First-principles data

## ScOF [I4/mmm, #139]
DFT-HSE06 results
cell volume per atom: 14.2 A^3/atom
measured: ScOF (P21/c): volume 11.46 Å³/atom (diffraction)

## orthorhombic V$_{2}$O$_{5}$ [Pmmn, #59]
DFT-r2SCAN results
theoretical band-gap energy: 2.20 eV
measured: band gap 2.24 eV (orthorhombic, semiconducting state, below transition temperature)